DFT results

[HSEsol] Sc2InN3 [P4/mmm], +1.5% uniaxial strain along [001] (remark: doubtful: the step to a band edge, which was taken from another method's bands, may not hold here): computed E_gap = 1.19 eV
[revPBE] LaO7ScSi2 [C2, #5] (remark: doubtful: it includes the strain energy of another functional's geometry): E_form = -3.03 eV/atom
[SevenNet-l3i5 (machine-learned potential)] Al4GaInN6 [Cm, #8], uniaxial strain ∥ [010]: -0.75%: strain energy per atom = 0.528 meV/atom, uniaxial stress σ (positive in tension) = -1.946 GPa
[r²SCAN] GeSiTa [P2, #3], at a pressure of 8 GPa: computed E_gap = 0.00 eV; vs experiment: GeSiTa (phase not stated) at ambient pressure: band gap 0 eV (metallic, no gap)
[r²SCAN+rVV10] O3SiSn [P2/c, #13]: electron effective mass = 0.36 m0
[r²SCAN] Si2Sn [P3m1, #156], in the GeSi2 lattice: density of states N(E) averaged over approximately E_F ± 0.4 eV = 0.081 states/eV per atom
[GGA-PBE] O6PbSnSrTi [R3m, #160], uniaxial strain ∥ [0001]: +0.75%: V/N = 13.3 Å^3/atom
[PET-OMat-S (machine-learned potential)] LiFeHf2O6 [R3]: lowest zone-center optical phonon frequency (negative if imaginary) = 114.6 cm⁻¹
[PBE+D3(BJ)] CPbSnTi [Pmm2, #25], at a pressure of 1 GPa: density of states N(E) averaged over approximately E_F ± 0.2 eV = 0.586 states/eV per atom
[PET-OMat-S (machine-learned potential)] cubic LaAlO3 [Pm-3m], +1% uniaxial strain along [001]: V/N = 11.1 Å^3/atom; vs experiment: unstrained LaAlO3 (Pm-3m): volume 11.11 Å³/atom (diffraction)
[GGA-PBEsol] low cristobalite (O2Si) (remark: doubtful): Poisson's ratio (Voigt–Reuss–Hill average) = -0.229; vs experiment: Poisson's ratio -0.164 (Hill average of Brillouin-scattering elastic constants)
[GGA-PBE] Cl3Co2I3 [Amm2, #38] (remark: doubtful: it includes the strain energy of another functional's geometry): E_form = -0.41 eV/atom
[optB88-vdW+U] Hg3S5SeZn3 [P3m1, #156], biaxially strained by +2% in the (0001) plane, cell otherwise fixed: computed E_gap = 0.00 eV
[GGA-PBEsol] Cu3S2Se [P-6m2, #187], biaxially strained by -4.5% in the (0001) plane: V/N = 16.2 Å^3/atom
[rigid-ion Morse (force field)] O4TiZr [I-4m2, #119], biaxially strained by -1.6% in the (001) plane: V/N = 12.7 Å^3/atom
[DFT-LDA] GeSe [P6_3/mmc, #194]: density of states N(E) averaged over approximately E_F ± 0.2 eV = 0.149 states/eV per atom, G_Hill = 32.71 GPa, modulus of elasticity (Hill average) = 83.96 GPa, Poisson's ratio (Voigt–Reuss–Hill average) = 0.283, v_L (polycrystal) = 4.358 km s⁻¹, isotropic aggregate V_S = 2.396 km s⁻¹
[MACE-MPA-0 (machine-learned potential)] Hf2Zr2SnS10 [R-3m]: V/N = 20.1 Å^3/atom
[PET-OMAD-S (machine-learned potential)] Ge2SbScSe5, two-dimensional (2D) nanosheet, biaxially strained in plane by -2%: strain energy per atom = 4.927 meV/atom, mean in-plane 2D stress (positive = tensile) = -2.746 N/m
[GGA-PBE] AsGaInSb [R3m, #160]: E_form = -0.21 eV/atom
[r²SCAN] Cs2NaCoF6 [Fm-3m]: magnetic moment per atom = 0.40 Bohr magnetons per atom
[r²SCAN] TaTi3Si4 [Pmmm]: E_form = -0.45 eV/atom
[revPBE+D3(BJ)] chalcopyrite AlCuS2, uniaxial strain ∥ [100]: +2%: electron effective mass = 0.21 m0; vs experiment: unstrained AlCuS2 (I-42d): electron mass 0.12 m_e (single crystal, exciton reflectivity analysis)
[GGA-PBE] Pb2TiSnO6 [P4/mmm], at 9 GPa: computed minimum direct band gap = 1.839 eV
[PBE+D3(BJ)] 1T-NiTe2, biaxially strained by -1% in the (0001) plane: lowest zone-center optical phonon frequency (negative if imaginary) = 87.73 cm⁻¹